1. CsGeI$_3$ (space group P4/mbm): MACE-MPA-0 (machine-learned potential) cell volume per atom 44 Å³/atom; vs measured: CsGeI3 (R3m): volume = 42.79 Å³/atom (293 K, diffraction)
2. Hf$_5$SiN$_8$ (space group R-3m): PET-OMat-S (machine-learned potential) cell volume per atom 13 Å³/atom
3. Sr2N (space group R-3m), -0.5% uniaxial strain along [0001]: r²SCAN cell volume per atom 30 Å³/atom
4. titanium nickel germanide (TiNiGe$_2$) (space group Pmn2$_1$), uniaxial strain ε = -2.25% along [100]: PBEsol cell volume per atom 14 Å³/atom
5. rock-salt CsF (space group Fm-3m), +1% (001) biaxial strain: PBEsol+D3 cell volume per atom 26 Å³/atom; vs measured: unstrained CsF (Fm-3m): volume = 27.11 Å³/atom (diffraction)
6. indium aluminum gallium oxide (InAl$_2$GaO$_6$) (space group R3), +3% (0001) biaxial strain: PBE+D3 cell volume per atom 10 Å³/atom
7. lanthanum yttrium oxide (LaYO$_3$) (space group P3m1): r²SCAN cell volume per atom 15 Å³/atom
8. manganese platinum nitride (Mn$_3$PtN) (space group R-3m): PBEsol cell volume per atom 11 Å³/atom; vs measured: Mn3PtN (Pm-3m): volume = 12.53 Å³/atom (diffraction)